Computed values

When the (11-20) surface of wurtzite CdS in P63mc (4.1 Å film) is calculated with DFT-r2SCAN, the computed band gap E_g is 2.76 eV. Measurements on bulk CdS (hexagonal, P63mc) find a band gap of 2.42 eV.
When the (010) surface plane of monoclinic TiSc2SiO7 in Cm (4.3 Å thin film) is calculated with WC, the computed lowest direct band-gap energy E_dir is 3.246 eV.
When hexagonal tungsten dinitride (WN2) in P-6m2 is calculated with DFT-r2SCAN, the V/N is 9.5 Å^3/atom. In experiments on WN2 (R-3m), the volume is 13.18 Å³/atom (diffraction).
We ran DFT-PBEsol on triclinic ordered TiSn0.5Ge0.5O4 in P-1 and found that its B_0 is 218 GPa.
When the (100) surface of SnSi2 in Imma (4.0 Å film, hydrogen-capped) is calculated with vdW-DF (remark: doubtful: it includes the strain energy of another functional's geometry), the surface energy γ relative to the bulk crystal and gas-phase H2 is 0.133 J m⁻².
When the (110) surface plane of cubic AlNiCoRu in F-43m (4.1 Å thin film) is calculated with DFT-PBEsol, the vacuum work function is 4.72 eV.
We ran HSE06+D3(BJ) on the (11-20) surface plane of trigonal ordered CdS0.5Se0.5 in P3m1 (8.6 Å thin film) and found that its electron affinity (EA) is 3.97 eV.
When the (110) surface of MnSb4 in C2/m (3.9 Å film) is calculated with PET-OMat-S (machine-learned potential), the surface formation energy is 0.52 J m⁻².
We ran PET-OMAD-S (machine-learned potential) on orthorhombic Al2InAs2Sb in Imm2 and found that its formation energy is -0.25 eV atom⁻¹.
When iodine on the selenium site (I_Se) (next to 3 Hf) in trigonal ordered Hf0.5Zr0.5SeTe in P3m1 (1 in every 8 substituted) is calculated with r²SCAN+D3(BJ), the ΔE_sub is 0.63 eV.
When a sheet of Hf6S10TeSe is calculated with DFT-PBE, the formation energy is -1.50 eV atom⁻¹.
We ran DFT-PBE on delta-niobium(III) nitride and found that its DOS within ~0.4 eV of E_F is 0.545 states/eV per atom.
When a nanosheet of SnTiS2Te2 is calculated with DFT-PBE (remark: doubtful), the vacuum work function is 5.37 eV.
When a neutral vacancy on the selenium sublattice (V_Se) (site 1 of 2) in trigonal ordered MoS0.5Se0.5Te in P3m1 (36-atom host supercell) is calculated with rev-vdW-DF2 (remark: doubtful), the net μ_spin per cell is 0.108 μ_B and the largest atomic spin magnetic moment is 0.031 μ_B.
When the (110) surface plane of cubic AlCu2Ni in F-43m (6.0 Å thin film) is calculated with DFT-PBE (remark: doubtful: it includes the strain energy of another functional's geometry), the surface formation energy is 1.49 J m⁻².
We ran DFT-PBE on tellurium on the sulfur site (Te_S) in cubic ordered CdSe0.75S0.25 in P-43m (1 in every 4 substituted) and found that its a-axis lattice constant is 6.175 angstrom, its average distance from the dopant site to its 4 nearest neighbors is 2.830 angstrom and its change in average atomic volume is 2.043 %.
We ran MACE-MPA-0+D3(BJ) (machine-learned potential) on triclinic ordered BaSe0.75S1.25 in P1 and found that its isotropic shear modulus μ (Hill approximation) is 10.56 GPa, its Hill-averaged Young's modulus is 28.93 GPa, its Γ-point frequency of the computational cell's topmost phonon branch is 423.4 cm⁻¹, its energy of mixing ΔE_mix (reference states: BaSe2 and BaS2, both in space group C2/c) is 28.69 meV atom⁻¹, its Hill-averaged Poisson ratio is 0.370 and its longitudinal wave velocity of the polycrystalline aggregate is 3.471 km/s.
We ran DFT-r2SCAN on the (110) surface plane of monoclinic ordered PbSn2Se1.5Te1.5 in P2/m (11.3 Å thin film) (remark: doubtful: it includes the strain energy of another functional's geometry) and found that its surface formation energy is 0.30 J m⁻².
We ran optB88-vdW on neutral platinum on the palladium site (Pt_Pd) in monoclinic PdPtGe2 in P21 (32-site supercell, all Δμ = 0 relative to the elemental phases) (remark: doubtful: it includes the strain energy of another functional's geometry) and found that its formation energy is 0.09 eV.
We ran DFT-PBE on the (11-20) surface plane of trigonal Al3As2Sb in P3m1 (6.2 Å thin film) (remark: doubtful: it includes the strain energy of another functional's geometry) and found that its surface formation energy is 0.66 J m⁻².
We ran r²SCAN+rVV10 on the (010) surface of TaNb2CN2 in Immm (8.8 Å film) and found that its DOS within ~0.2 eV of E_F is 0.436 states/eV per atom.
We ran DFT (LDA) on tin on the bismuth site (Sn_Bi) in rhombohedral BiNbLi2O6 in R3 (1 in every 4 substituted) (remark: doubtful: the moment doesn't fit the electron count, so bands are partly filled on this k-mesh) and found that its net μ_spin per cell is 0.507 μ_B and its largest atomic spin magnetic moment is 0.043 μ_B.
When oxygen on the nitrogen site (O_N) (site 2 of 5) in rhombohedral ordered Ga0.2Al0.8N in R3m (5% O-doped) is calculated with DFT-PBE, the a-axis lattice constant is 3.136 angstrom, the c is 38.40 angstrom, the average distance from the dopant site to its 4 nearest neighbors is 1.980 angstrom and the change in average atomic volume is 0.225 %.
We ran DFT-PBEsol on the (0001) surface plane of trigonal ZrCu2P2 in P-3m1 (18.3 Å thin film) and found that its surface formation energy is 0.80 J m⁻².
We ran DFT-r2SCAN on the (11-20) surface plane of trigonal MoWTaP3 in P3m1 (8.1 Å thin film) and found that its vacuum work function is 4.47 eV.
When NaCl-type lutetium monobismuthide is calculated with revPBE, the computed band gap E_g is 0.00 eV. In the lab, it shows a band gap of 0 eV (metallic, no gap).
When a nanosheet of ordered MoSe0.5STe0.5 is calculated with DFT-PBEsol, the computed band gap E_g is 1.38 eV.
We ran optB88-vdW on silicon on the arsenic site (Si_As) in tetragonal Cu2BaPAs in I4mm (1 in every 5 substituted) and found that its DOS within ~0.4 eV of E_F is 0.388 states/eV per atom.
We ran HSE06@PBE on the (0001) surface plane of alpha-quartz silicon(IV) oxide (7.4 Å thin film) and found that its ionisation energy is 9.85 eV. As measured, SiO2 (amorphous) has an ionisation energy of 9.4 eV.
We ran PET-MAD-S 1.6 (machine-learned potential) on TiV7Al4C4 in Pm and found that its formation energy is -0.64 eV atom⁻¹.
When monoclinic ordered Sn0.2Ge0.8S0.2Te0.8 in Cm is calculated with PET-OMat-S (machine-learned potential), the isotropic shear modulus μ (Hill approximation) is 16.69 GPa and the Hill-averaged Young's modulus is 42.25 GPa.
We ran RPBE on Ga3AsSb2 in P3m1 (remark: doubtful) and found that its DOS within ~0.4 eV of E_F is 0.039 states/eV per atom.